First-principles data

Calculations on tetragonal CaAcF5 in P4/mmm with r2SCAN meta-GGA yield a volume of 13.4 Å³ per atom. Calculations on trigonal HgTaO3 in P-31m with r2SCAN meta-GGA yield a volume of 18.3 Å³ per atom. Calculations on orthorhombic sodium aluminum carbonate hydroxide in Imma with r2SCAN+rVV10 yield a volume of 9.6 Å³ per atom. As measured, NaAl(CO3)(OH)2 (Imma) has a volume of 9.84 Å³/atom (diffraction). Calculations on cubic Na3Sb in Fm-3m with GGA-PBE yield a volume of 26.8 Å³ per atom. When Na3Sb (P63/mmc) is measured, the volume is 29.48 Å³/atom (diffraction). Calculations on LaBiCo2O6 in P4mm with r2SCAN+U yield a volume of 13.2 Å³ per atom. With HSE06 hybrid DFT, we obtain for anti-La2O3-type magnesium nitride a volume of 11.4 Å³ per atom. With r2SCAN meta-GGA, we obtain for La2CoReO6 in P21/c a volume of 12.7 Å³ per atom. Calculations on orthorhombic K2HfSe3 in Cmcm with GGA-PBE yield a volume of 33.2 Å³ per atom. With r2SCAN+U, we obtain for ZnNiF5 in C2 a volume of 11.1 Å³ per atom. With r2SCAN meta-GGA, we obtain for monoclinic rhodium silicide in P2_1/c a volume of 13.2 Å³ per atom. Measurements on it find a volume of 13.04 Å³/atom (diffraction). Calculations on orthorhombic copper antimony diselenide in Cmc2_1 with optB86b-vdW yield a volume of 24.5 Å³ per atom. With r2SCAN+rVV10, we obtain for Dy2O2Te in I4/mmm a volume of 18.7 Å³ per atom. When it is measured, the volume is 19.09 Å³/atom (diffraction). Calculations on LaBi2O4I in P4/mmm with r2SCAN+rVV10 yield a volume of 19.3 Å³ per atom. In experiments on it, the volume is 19.32 Å³/atom (diffraction). With r2SCAN meta-GGA, we obtain for monoclinic Ag3Fe5O9 in Cm a volume of 12.2 Å³ per atom. Calculations on trigonal NiMn12Cl20F6 in P-3 with r2SCAN+U+rVV10 yield a volume of 21.1 Å³ per atom. With HSE06 hybrid DFT, we obtain for rock-salt lithium chloride in Fm-3m a volume of 16.7 Å³ per atom. When LiCl (Fm-3m) is measured, the volume is 17.00 Å³/atom (diffraction). With r2SCAN+rVV10, we obtain for cubic thallium(I) hexafluorosilicate in Fm-3m a volume of 16.1 Å³ per atom. Calculations on monoclinic KAuSb in C2/m (spin polarization neglected) with r2SCAN meta-GGA yield a volume of 35.0 Å³ per atom. With r2SCAN+rVV10, we obtain for orthorhombic Ba2InSbSe5 in Cmc2_1 a volume of 29.9 Å³ per atom. Experimentally, it has a volume of 29.56 Å³/atom (153 K, diffraction). Calculations on NaSrTlSn in F-43m with r2SCAN meta-GGA yield a volume of 30.3 Å³ per atom. Calculations on LaMg3 in Pm-3m with r2SCAN meta-GGA yield a volume of 28.3 Å³ per atom. As measured, LaMg3 (Fm-3m) has a volume of 26.16 Å³/atom (diffraction). With r2SCAN meta-GGA, we obtain for LuScAs2 in R-3m a volume of 21.7 Å³ per atom. Calculations on CsCuCl3 in C2/c with r2SCAN+rVV10 yield a volume of 26.3 Å³ per atom. Experimentally, CsCuCl3 (P6122) has a volume of 26.94 Å³/atom (diffraction). With r2SCAN meta-GGA, we obtain for GaNbTe in I4/mmm a volume of 22.3 Å³ per atom.